SnGe2TeSe2 [Cmc21] was studied in HSE06, where its calculated band-gap energy equals 0.8 eV. Within HSE06, NaCr2MoF8 [C2/m] is found to have a calculated band-gap energy of 3.4 eV. ilmenite cadmium metatitanate was studied in GW (G0W0 from r2SCAN), where its calculated band-gap energy equals 4.8 eV. When CdTiO3 (R-3) is measured, the band gap is 4.03 eV (film, 174.85 nm, UV-Vis transmission). Within r²SCAN, ThPd5Cu2 [I4/mmm] is found to have a calculated band-gap energy of 0.0 eV. Within r²SCAN, Ba8Ca [I4/mmm] is found to have a calculated band-gap energy of 0.0 eV. Within r2SCAN+rVV10, Ra3SrSe4 [Cmmm] is found to have a calculated band-gap energy of 2.5 eV. Within HSE06, BiVO3F [P21/c] is found to have a calculated band-gap energy of 3.4 eV. Within HSE06, K2Sb(SO4)F3 [P212121] is found to have a calculated band-gap energy of 6.2 eV. Within GW (G0W0 from r2SCAN), MgCd4Te5 [R3m] is found to have a calculated band-gap energy of 2.0 eV. Within GW (G0W0 from r2SCAN), BaCo2(PO4)2 [R-3] is found to have a calculated band-gap energy of 3.0 eV. MnInF3 [P-1] was studied in HSE06, where its calculated band-gap energy equals 2.0 eV. Within r2SCAN+rVV10, ordered KI0.25Br0.75 [Pm-3m] is found to have a calculated band-gap energy of 4.8 eV. Within HSE06, Ba2P7I [P21/m] is found to have a calculated band-gap energy of 2.3 eV. Within r2SCAN+rVV10, LaAuSe2 [Pbcm] is found to have a calculated band-gap energy of 1.4 eV. Within HSE06, BiMgTaO5 [Pbca] is found to have a calculated band-gap energy of 4.3 eV. Within HSE06, C4H10Cl2N10Zn [C2/c] is found to have a calculated band-gap energy of 5.7 eV. Ca8Ru3N8 [C2/m] was studied in HSE06, where its calculated band-gap energy equals 0.7 eV. Within HSE06, YbUO4 [R-3m] is found to have a calculated band-gap energy of 1.9 eV. Within r²SCAN, K2MgWO2(PO4)2 [P41212] is found to have a calculated band-gap energy of 3.8 eV. Ra2BiNbO6 [R-3] was studied in HSE06, where its calculated band-gap energy equals 3.4 eV. MnTeS [R-3m] was studied in HSE06, where its calculated band-gap energy equals 0.0 eV. TlGeVCl6 [P312] was studied in r2SCAN+U+rVV10, where its calculated band-gap energy equals 0.7 eV. Sr2HoTaO6 [P21/c] was studied in HSE06 (remark: 4f levels left out), where its calculated band-gap energy equals 5.5 eV. Na2LiGaBr4 [Imma] was studied in HSE06, where its calculated band-gap energy equals 3.8 eV.